DFT results

Compound; Space group; Functional; Formation energy [eV/atom]; experiment
ZnH(OH); No. 156; r2SCAN+rVV10; -0.74; -
NaBa4Lu2ScH6O6; No. 104; r2SCAN meta-GGA; -2.14; -
clinopyroxene NaInGe2O6; -; HSE06 hybrid DFT; -1.78; -
La6Pd16Al7; No. 225; r2SCAN meta-GGA; -0.85; -
Nb2MoGe; No. 131; r2SCAN meta-GGA; -0.33; -
FeGaCrO4; No. 91; r2SCAN meta-GGA; -1.99; -
LiAlCr2V2O8; No. 44; r2SCAN+U; -2.61; -
Cs2La2S3; No. 164; r2SCAN+rVV10; -1.93; -
cristobalite-like GeSe2; No. 122; r2SCAN+rVV10; -0.30; GeSe2 (phase not stated): formation enthalpy = -90 kJ/mol (298 K)
MgPd2In2; No. 164; r2SCAN meta-GGA; -0.62; -
Heusler Ni2TiGa; No. 225; r2SCAN meta-GGA; -0.56; formation enthalpy = -170 kJ/mol (give or take 0.023, by high-temperature direct reaction calorimetry)
Rh2As; No. 225; r2SCAN meta-GGA; -0.53; -
LuMg2O2(BO3); Pbam; r2SCAN+rVV10; -3.16; -
BiNb2S4; No. 26; r2SCAN+rVV10; -1.05; -
AlSi23C23N; No. 8; r2SCAN meta-GGA; -0.33; -
CrTa6O16; Pm; r2SCAN meta-GGA; -2.95; -